Simulation summary

compound & symmetry & system & method & result & experiment \\
\hline
BaSrCu2O4 & Amm2 & -1.6% uniaxial strain along [100] & DFT-PBE & atomic volume 15.9 Å3/atom & - \\
CaPt5 & P6/mmm & - & DFT-PBEsol & N(E) within ~0.2 eV of EF 0.583 states/eV per atom & - \\
γ′-TaCo3 & - & - & PET-OMAD-S (machine-learned potential) & atomic volume 11.5 Å3/atom & volume = 12.36 Å³/atom (diffraction) \\
ThGeSe & I4/mmm & -2.4% uniaxial strain along [100] & DFT-PBEsol & atomic volume 23.1 Å3/atom & - \\
Mo2RhPt & Pmm2 & -0.8% biaxial strain in the (100) plane & DFT-PBEsol & atomic volume 14.6 Å3/atom & - \\
Li2AuAgSn2 & P-6m2 & +2% biaxial strain in the (0001) plane & DFT-PBE & N(E) within ~0.2 eV of EF 0.264 states/eV per atom & - \\
Li2GaBC2 & P-6m2 & - & DFT-PBE & N(E) within ~0.2 eV of EF 0.107 states/eV per atom & - \\
In6PAs4Sb & Pm & - & PET-OMAD-S+D3(BJ) (machine-learned potential) & heat of formation -0.09 eV/atom & - \\
In2SeS & - & sheet & HSE06@PBE & theoretical VBM–CBM gap 2.57 eV & - \\
Sr2HfZrO6 & Pmm2 & - & MACE-MPA-0 (machine-learned potential) & shear modulus (VRH average) 59.87 GPa; Hill-averaged Young's modulus 157.4 GPa; Poisson's ratio νH in the Hill approximation 0.315; isotropic aggregate VP 5.995 km s⁻¹; transverse sound velocity vt of the polycrystalline aggregate 3.116 km s⁻¹; elastic-constant Debye temperature TD 425.1 K & - \\
CsW3O9 & P6/mmm & - & DFT-PBE & N(E) within ~0.4 eV of EF 0.128 states/eV per atom & - \\
Ge3Si2C3 & Pm & - & PBE+SOC & N(E) within ~0.2 eV of EF 0.058 states/eV per atom & - \\
SbAlPAs & R3m & - & DFT (LDA) & atomic volume 25.9 Å3/atom & - \\
PbHgSe2 & R3m & - & PBE+D3(BJ) & atomic volume 32.0 Å3/atom & - \\
MgCr3O6 & Cmmm & - & PBE+U & maximum spin magnetic moment on a single atom 3.010 Bohr magnetons & - \\
CrAuO2 & R-3m & at 10 GPa & DFT-PBEsol & mass per unit volume 10.43 g cm⁻³; average nearest-neighbor distance 1.975 Å; average nearest-neighbor distance at the 6-coordinate Cr site 1.950 Å & - \\